{"compound": "FrTl2F7", "space_group": "Cmmm, no. 65", "system": "neutral point defect H_{i}, supercell of 30 atoms", "method": "DFT (LDA)", "computed electronic gap between occupied and empty levels [eV]": 0.344}
{"compound": "Pd8SbTe2", "space_group": "C2/m, no. 12", "method": "PET-OMat-S (machine-learned potential)", "formation energy [eV atom⁻¹]": -0.34}
{"compound": "Ba3SrNb2O9", "space_group": "P-3m1", "system": "Re substituting for Nb, 25% Re", "method": "DD-RSH-CAM", "remark": "doubtful", "computed largest E_g near the Fermi energy [eV]": 2.093}
{"compound": "CaTi2O4", "space_group": "Cmcm, no. 63", "system": "point defect Hf_{Ca}, 1 of 6 replaced", "method": "DFT (LDA)", "mean density of states in a window of roughly ±0.4 eV centred on E_F [states/eV per atom]": 0.480}
{"compound": "Ru3Co2NiCu2", "space_group": "C222", "system": "Au substituting for Co (site 2 of 2), 1 in 8", "method": "DFT (r2SCAN)", "lattice parameter a [Å]": 5.233, "length of lattice vector b [Å]": 7.266, "lattice constant c [Å]": 5.220, "mean distance between the dopant and its 12 nearest neighbours [Å]": 2.672, "atomic volume change ΔΩ/Ω_0 [%]": 1.742}
{"compound": "high-temperature barium metasilicate", "system": "point defect Ge_{Si}, Ge doping level: 12.5%", "method": "hybrid DFT (HSE06)", "lattice parameter a [Å]": 4.587, "length of lattice vector b [Å]": 5.644, "lattice constant c [Å]": 12.60, "mean distance between the dopant and its 4 nearest neighbours [Å]": 1.751, "atomic volume change ΔΩ/Ω_0 [%]": 0.791}
{"compound": "Ni3In", "space_group": "P63/mmc", "system": "(0001) surface, 10.4 Å film", "method": "DFT (PBEsol)", "work function Φ [eV]": 4.84}
{"compound": "Pt5Zn4Ga", "space_group": "P4/mmm", "method": "PET-MAD-S 1.6 (machine-learned potential)", "formation energy [eV atom⁻¹]": -0.64}
{"compound": "ScV2B6", "space_group": "P6/mmm, no. 191", "system": "(10-10) surface, 9.1 Å thick film", "method": "DFT (r2SCAN)", "E_surf [J/m2]": 4.06}
{"compound": "YAg2GaAl", "space_group": "P4/nmm, no. 129", "system": "(100) surface, 8.3 Å thick film", "method": "DFT (PBEsol)", "E_surf [J/m2]": 1.33}
{"compound": "IrPdGe2", "space_group": "Pmn2_1, no. 31", "method": "DFT (r2SCAN)", "lattice parameter a [Å]": 3.638, "length of lattice vector b [Å]": 5.565, "lattice constant c [Å]": 6.235, "mass density [g/cm3]": 11.68, "nearest-neighbor distance averaged over all atoms [Å]": 2.463, "minimum atomic pair distance r_min [Å]": 2.437}
{"compound": "LaPd5Al2", "space_group": "I4/mmm, no. 139", "method": "mTASK", "mean density of states in a window of roughly ±0.2 eV centred on E_F [states/eV per atom]": 0.260}
{"compound": "Hf2FeCu", "space_group": "Fm-3m", "system": "(110) surface, 8.9 Å film", "method": "r2SCAN+rVV10", "mean density of states in a window of roughly ±0.2 eV centred on E_F [states/eV per atom]": 0.738, "spin polarization P close to the Fermi level [%]": -15.87, "maximum local spin moment [μ_B]": 1.781}
{"compound": "Sc3Cu2Zn", "space_group": "P4/mmm, no. 123", "method": "PET-OMat-S (machine-learned potential)", "formation energy [eV atom⁻¹]": -0.31}
{"compound": "Ba3Ru2ZnO9", "space_group": "P-3m1, no. 164", "method": "SevenNet-0 (machine-learned potential)", "c44 [GPa]": 38.80, "Poisson's ratio (Hill)": 0.332, "polycrystalline longitudinal elastic wave velocity v_l [km/s]": 5.238, "polycrystalline transverse sound velocity [km/s]": 2.630, "θ_D^el [K]": 366.9, "observed": "Ba3Ru2ZnO9 (P63/mmc): Debye temperature = 390 K (polycrystal, calorimetric, heat capacity)"}
{"compound": "YNi3", "space_group": "C2/m", "system": "Ta substituting for Y (16-fold site), 1 in 9", "method": "hybrid DFT (HSE06)", "remark": "doubtful: the cells may be in different spin or electronic states, so their differences needn't come from the stated change", "substitution energy E_sub [eV]": 2.61}
{"compound": "Hf2AgCu", "space_group": "P4mm, no. 99", "method": "r2SCAN+SOC", "mean density of states in a window of roughly ±0.2 eV centred on E_F [states/eV per atom]": 0.522, "mean Fermi speed [10⁵ m/s]": 4.580}
{"compound": "Ga2AlAs3", "space_group": "Cc", "system": "(010) surface, 10.4 Å film", "method": "HISS+SOC", "conduction band minimum below the vacuum level [eV]": 3.60}
{"compound": "AcSCl", "space_group": "F-43m", "system": "(110) surface, 17.2 Å film", "method": "DFT (PBEsol)", "ionization potential [eV]": 4.99}
{"compound": "SrSc2In3", "space_group": "P4/mmm, no. 123", "system": "neutral point defect Sc_{Sr}, supercell size: 24 atoms, reference: pure elements", "method": "DFT (r2SCAN)", "formation energy [eV]": 0.52}
{"compound": "YNi2Cu", "space_group": "R-3m, no. 166", "system": "(11-20) surface, 8.1 Å thick film", "method": "DFT (r2SCAN)", "mean density of states in a window of roughly ±0.2 eV centred on E_F [states/eV per atom]": 0.582}
{"compound": "Yb3Cu4Si4", "space_group": "C2/m, no. 12", "system": "point defect Bi_{Si} (6-fold site), 1 of 12 replaced", "method": "N12", "mean density of states in a window of roughly ±0.4 eV centred on E_F [states/eV per atom]": 0.466}
{"compound": "Zr2HfTaC2N2", "space_group": "C2/m, no. 12", "method": "optPBE-vdW", "remark": "doubtful: it includes the strain energy of another functional's geometry", "formation energy [eV atom⁻¹]": -1.36}
{"compound": "Hf4ZnN2S", "space_group": "P-6m2, no. 187", "system": "neutral point defect Va_{S}, supercell size: 32 atoms, reference: pure elements", "method": "hybrid DFT (HSE06)", "remark": "doubtful: it includes the strain energy of another functional's geometry", "formation energy [eV]": 3.77}